[PET-OMat-S (machine-learned potential)] PdNi3Ge4 (Pm): formation energy = -0.31 eV per atom
[MACE-MPA-0+D3(BJ) (machine-learned potential)] SrHfO3 (P4/mbm): energy relative to the Cmcm structure = 9.14 meV/atom
[rev-vdW-DF2] rhombohedral NbSTe (R3m), lattice parameters set to ReSTe values: density of states within about 0.2 eV of the Fermi level = 1.669 states/eV per atom, mean Fermi velocity = 1.541 10⁵ m/s
[MACE-MPA-0 (machine-learned potential)] NaCl-type sodium iodide: volume = 34.9 Å³ per atom [measured: volume = 33.90 Å³/atom (diffraction)]
[rigid-ion Morse (force field)] monoclinic titanium orthosilicate (TiSiO4) (C2), (001)-plane biaxial strain: +2%, cell clamped out of plane: energy relative to the unstrained cell = 12.20 meV/atom, mean in-plane stress, positive in tension = 4.689 GPa
[DFT-PBEsol] tetragonal YLuAl2O6 (I-42m): density = 6.942 g/cm³, mean distance to the nearest neighbour = 1.954 Å, lattice constant a = 5.174 Å, lattice constant c = 7.395 Å, mean distance from the Y site to its 12 nearest neighbours = 2.612 Å
[PBE+U] orthorhombic EuFeCo4 (Immm): lattice constant a = 5.113 Å, lattice constant b = 7.764 Å, lattice constant c = 8.852 Å
[DFT-r2SCAN] wurtzite magnesium oxide (P63mc), lattice parameters set to ZnO values: bulk modulus = 125 GPa [measured: unstrained MgO (cubic, Fm-3m): bulk modulus = 160 GPa]
[PET-MAD-S 1.6+D3(BJ) (machine-learned potential)] trigonal ordered Ge0.5Sn0.5S1.5Se0.5 (P3m1), (0001)-plane biaxial strain: -4.5%, cell clamped out of plane: energy relative to the unstrained cell = 53.18 meV/atom, mean in-plane stress, positive in tension = -9.477 GPa
[PET-OMAD-S+D3(BJ) (machine-learned potential)] tetragonal ordered PbZr0.5Ti0.5O3 (P4mm), [100] axis strained by +1.5%, remaining dimensions unchanged: energy relative to the unstrained cell = 2.102 meV/atom, uniaxial stress, positive in tension = 3.411 GPa
[rigid-ion Morse (force field)] rhombohedral SrSc2ZrO6 (R32): volume = 12.8 Å³ per atom
[DFT-PBE] K (Im-3m): bulk modulus = 4 GPa [measured: bulk modulus = 3.1 GPa (293 K)]
[DFT-HSE06] TiSeTe, atomically thin sheet (remark: doubtful): electron affinity = 4.87 eV
[PW91] cubic perovskite rubidium zinc fluoride (Pm-3m), ε_biax = +1.5% in the (111) plane: mean electron effective mass = 0.42 electron masses
[DFT-HSE06] HfSSe (P3m1) (remark: doubtful: the step to a band edge, which was taken from another method's bands, may not hold here): calculated band gap = 1.25 eV
[DFT (LDA)] hexagonal thallium iodide (TlI) (P63/mmc): formation energy = -0.77 eV per atom [measured: TlI (Cmcm): formation enthalpy = -124.3 kJ/mol (298 K)]